{"formula": "BaMgIn3", "sg": "I-4m2", "case": "+0.5% biaxial strain in the (001) plane", "xc": "r2SCAN-L", "volume [Å³ per atom]": 29.8}
{"formula": "Cu2Te2S", "sg": "C2/m", "xc": "r2SCAN+SOC", "volume [Å³ per atom]": 22.7}
{"formula": "MgZnSc4O8", "sg": "R3m", "xc": "r²SCAN", "volume [Å³ per atom]": 11.8}
{"formula": "YMnF6", "sg": "Fm-3m", "xc": "PET-OMat-S (machine-learned potential)", "volume [Å³ per atom]": 17.7}
{"formula": "Au2Ag2In", "sg": "C2/m", "xc": "HSE06", "volume [Å³ per atom]": 18.3}
{"formula": "NiPtF6", "sg": "R-3", "xc": "r2SCANh", "volume [Å³ per atom]": 11.9, "measured": "volume = 12.00 Å³/atom (diffraction)"}
{"formula": "PbSbO2F", "sg": "P2_1/m", "xc": "SevenNet-0 (machine-learned potential)", "volume [Å³ per atom]": 19.5}
{"formula": "CuAgGa2Br8", "sg": "C2", "case": "at 6 GPa", "xc": "LDA", "volume [Å³ per atom]": 23.1}
{"formula": "SrZnSi", "sg": "P63/mmc", "xc": "MS-PBEl", "volume [Å³ per atom]": 24.3}
{"formula": "Mg3V2O8", "sg": "Cmce", "xc": "PET-MAD-S 1.6+D3(BJ) (machine-learned potential)", "volume [Å³ per atom]": 10.9}
{"formula": "TaCuAl2", "sg": "P4/mmm", "xc": "PET-OMAD-S (machine-learned potential)", "volume [Å³ per atom]": 14.6}
{"formula": "CaGa2As2O7", "sg": "R32", "xc": "OFR2", "volume [Å³ per atom]": 15.1}
{"formula": "Ag3VTe4", "sg": "P-43m", "case": "+2% biaxial strain in the (110) plane", "xc": "PET-OMat-S (machine-learned potential)", "volume [Å³ per atom]": 35.0}
{"formula": "CaLaSe2", "sg": "P4/mmm", "xc": "SCAN+rVV10", "volume [Å³ per atom]": 27.2}
{"formula": "CrMo2Co6Zn3", "sg": "Cmmm", "xc": "SevenNet-l3i5 (machine-learned potential)", "volume [Å³ per atom]": 12.2}
{"formula": "Sn5SSe3Te", "sg": "R3m", "xc": "PET-OMAD-S (machine-learned potential)", "volume [Å³ per atom]": 26.6}